Simulation summary

1. MgV$_{2}$Rh$_{3}$ in P4/mmm, No. 123: HISS (remark: without LO-TO splitting) top zone-centre optical mode 327 cm⁻¹
2. trigonal Se: rev-vdW-DF2 calculated smallest direct gap 0.513 eV [experimental value: smallest direct gap = 1.95 eV (at an unstated temperature)]
3. RuNi$_{2}$Ge$_{3}$ in P4/mmm, No. 123: PBEsol mean atomic volume 13 Å3/atom
4. ordered In$_{0.25}$Ga$_{0.75}$N in R3m, No. 160, +0.75% shear strain between [1-100] and [11-20]: GW (G₀W₀@r2SCAN) calculated energy band gap 1.6 eV [experimental value: In0.25Ga0.75N (alloy, P63mc): band gap = 2.55 eV (film, 105 nm, 295 K, optical transmission)]
5. SrMgPt$_{2}$Al in I$\bar{4}$m2, No. 119, on the lattice of CaMgPt2Al: optPBE-vdW (remark: without LO-TO splitting) top zone-centre optical mode 333 cm⁻¹
6. MgSrF$_{2}$ in R$\bar{3}$m, No. 166: PET-MAD-S 1.6 (machine-learned potential) mean atomic volume 18 Å3/atom
7. Sb$_{2}$O$_{2}$Se in P2$_{1}$/m, No. 11: r2SCAN+D3(BJ) (remark: doubtful) reciprocal of the direction-averaged inverse hole effective mass 0.904 m₀
8. La$_{3}$Ga$_{2}$ in I4/mmm, No. 139, +3% biaxial strain in the (001) plane: AM05 mean density of states in a window of roughly ±0.2 eV centred on E$_{F}$ 1.178 states/eV per atom, direction-averaged in-plane stress σ$_{ip}$ (positive for tension) 1.131 GPa